AlBiF₆ [R3̄, No. 148] by DFT (PBEsol) -> formation energy -2.96 eV per atom
MoRuTi₂ [Fm3̄m, No. 225] by HSE06 hybrid DFT (remark: doubtful: it includes the strain energy of another functional's geometry) -> formation energy -0.43 eV per atom
AgPoRb [P4/nmm, No. 129] by HSE06 hybrid DFT -> mean electron effective mass 0.10 electron masses
Ca3CoC4 [C2/m] by optB88-vdW (remark: doubtful: it includes the strain energy of another functional's geometry) -> formation energy -0.25 eV per atom
Cu₃GeZn₂ [R3̄m, No. 166] by PET-OMat-S (machine-learned potential) (remark: without LO-TO splitting) -> highest zone-center phonon frequency 348 cm⁻¹
BeMg₂Se₄Zn [I4̄2m, No. 121] by DFT-LDA -> volume 22.0 Å³ per atom
CN₄Rb₄Si [C2/m, No. 12] by PBEsol+D3(BJ) (remark: doubtful: it includes the strain energy of another functional's geometry) -> formation energy -0.49 eV per atom
Cl₂HgTl₂ [I4/mmm, No. 139] by WC -> calculated band gap 2.19 eV
Ge₂P₆SiZn₃ [C2, No. 5] by r2SCAN meta-GGA -> calculated smallest direct gap 0.779 eV
3C-BaO₃Ru by PBEsol+SOC (remark: doubtful) -> net magnetic moment 0.22 μB per atom [measured: saturation moment per atom = 0.16 μB (3C cubic perovskite)]
Al₂GaN₃ [P3̄m1, No. 164], at 12 GPa by DFT (PBEsol) -> lowest optical phonon at the zone centre (negative if imaginary) 187.3 cm⁻¹, mean lattice thermal conductivity at 300 K 30.97 W/(m K), lattice thermal conductivity across the c axis at 300 K 33.16 W/(m K), lattice thermal conductivity along the c axis at 300 K 26.58 W/(m K), mean lattice thermal conductivity at 300 K with a single isotope of each element 31.25 W/(m K)
LaRu₃Ta₂ [P4/mmm, No. 123] by r2SCAN meta-GGA -> lattice constant a 3.158 Å, lattice constant c 10.79 Å, density 12.41 g/cm³, mean distance to the nearest neighbour 2.733 Å